Simulation summary

PBEsol gives ordered Al0.5In1.5O3 (space group R3, No. 146) a static dielectric constant of 13.3.

PET-MAD-S 1.6 (machine-learned potential) gives Rb2K2BeAs2 (space group R-3m) a bulk modulus of 17 GPa.

PBEsol gives B3AlP3As (space group Amm2, No. 38) (at 1.5 GPa) (remark: without LO-TO splitting) a highest zone-center phonon of 697 cm⁻¹.

Experiment gives YNbO4 (C2/c) a band gap of 4.1 eV (powder, absorption edge and luminescence excitation). HISS predicts that yttrium niobate (space group C2/m, No. 12) has a calculated smallest direct gap of 6.338 eV.

r2SCAN predicts that CsScS2 (space group P6_3/mmc, No. 194) (at 1.5 GPa) has a change in volume of -2.765 %.

HSE06 predicts that potassium niobium oxide (space group P4mm, No. 99) (-3% uniaxial strain along [001]) (remark: doubtful: two programs disagree under PBEsol) has a lowest optical phonon at the zone centre (negative if imaginary) of -187.8 cm⁻¹.

r2SCAN+rVV10 gives FePt2Ni (space group P4/mmm, No. 123) (-2.25% uniaxial strain along [001], other dimensions held) a magnetic moment of 1.28 μB per atom.

r2SCAN predicts that Hf4IrAu (space group P4/mmm) has a lattice constant a of 3.244 Å, a lattice constant c of 11.14 Å, a density of 15.62 g/cm³, a mean distance to the nearest neighbour of 2.896 Å and a mean distance from Au to its 12 nearest neighbours of 3.057 Å.

r2SCAN predicts that Ba2TlNbO6 (space group Fm-3m, No. 225) has a calculated band gap of 2.72 eV.

r2SCAN predicts that NaPbSb (space group P6_3mc, No. 186) has a density of 5.982 g/cm³, a mean distance to the nearest neighbour of 3.076 Å, a lattice constant a of 4.583 Å, a lattice constant c of 10.74 Å and a mean distance from the Na site to its 7 nearest neighbours of 3.337 Å.

r2SCAN gives Ra2SeF2 (space group I4/mmm, No. 139) a formation energy of -3.32 eV per atom.

rev-vdW-DF2 predicts that Ti2MoB2 (space group P4/mbm, No. 127) has a volume of 11.4 Å³ per atom.

r2SCAN+D3(BJ) predicts that Cd4Zn3S5Te2 (space group R3m) (at 1.5 GPa) (remark: doubtful: the gap is so narrow that the bands may be crossed or inverted) has a calculated band gap of 0.02 eV.

optB88-vdW gives W4Se3STe4 (space group Pm) an electron effective mass of 0.69 electron masses.

PET-OMat-S+D3(BJ) (machine-learned potential) gives CsKRbIrH6 (space group F-43m, No. 216) a volume of 16.3 Å³ per atom.

HSE06 gives RuPd2NiGe2 (space group P-4m2, No. 115) (+1% uniaxial strain along [001]) a density of states within about 0.2 eV of the Fermi level of 0.464 states/eV per atom.

PBEsol gives ZrW2N3 (space group R32, No. 155) (on the lattice of TiW2N3) a resistivity from phonons at 300 K (in the basal plane) of 19.68 μΩ cm, a resistivity from phonons at 300 K (along c) of 28.48 μΩ cm, an electron-phonon coupling constant λ of 0.451 and an electrons' mean free path at 300 K of 6.326 nm.

HSE06 predicts that ZrTiSi2 (space group P21/m) (remark: without LO-TO splitting) has a highest zone-center phonon of 430 cm⁻¹.

HSE12 gives Sr2HfSe4 (space group I4/mmm, No. 139) (on the lattice of Ba2HfSe4) a calculated band gap of 1.35 eV.

PBEsol predicts that MgZn3SeSTe2 (space group Pm) has a transverse speed of sound in a polycrystal of 2.143 km/s and an elastic Debye temperature of 243.6 K.

r2SCAN predicts that argyrodite Li6PO5Cl has a formation energy of -2.36 eV per atom.

PET-OMAD-S (machine-learned potential) predicts that Zr2S (space group P6_3/mmc, No. 194) (-0.75% uniaxial strain along [0001]) (remark: without LO-TO splitting) has a highest zone-center phonon of 326 cm⁻¹.

PET-OMAD-S (machine-learned potential) gives ordered Sn2.5Ge0.5Si2C (space group Cm, No. 8) a volume of 21.4 Å³ per atom.

PBEsol gives KNa3SiCN4 (space group Cm, No. 8) an electron effective mass of 0.60 electron masses.